DFT results

1. AuBr (P42/ncm), +2.4% biaxial strain in the (001) plane: PBE+D3(BJ) mean atomic volume 27.7 Å^3/atom [measured: unstrained AuBr (P42/ncm): volume 28.02 Å³/atom (diffraction)]
2. Li16Sb2N8O (R-3, rhombohedral), at 3 GPa: DFT-PBE mean atomic volume 9.5 Å^3/atom
3. CuCo3 (P-6m2): DFT-PBE mean atomic volume 11.1 Å^3/atom
4. L12 La3In, ε_biax = +2% in the (110) plane: DFT-r2SCAN mean atomic volume 33.5 Å^3/atom [measured: unstrained La3In (Pm-3m): volume 32.88 Å³/atom (diffraction)]
5. SiO2 (P6_222, hexagonal), ε_biax = +2% in the (10-10) plane: BKS (force field) mean atomic volume 14.0 Å^3/atom [measured: unstrained SiO2 (P6222): volume 13.23 Å³/atom (diffraction)]
6. indium yttrium oxide (InYO3) (P3m1, trigonal): revPBE mean atomic volume 13.5 Å^3/atom [measured: InYO3 (P63cm): volume 13.86 Å³/atom (diffraction)]
7. Li6NBr3 (I4/m, tetragonal), initial space group Cm: SevenNet-l3i5+D3(BJ) (machine-learned potential) mean atomic volume 16.6 Å^3/atom [measured: Li6NBr3 (Fm-3m): volume 17.59 Å³/atom (diffraction)]
8. Ge2SiN4 (Cc, monoclinic), ε_biax = -1.2% in the (001) plane: DFT-PBEsol mean atomic volume 10.5 Å^3/atom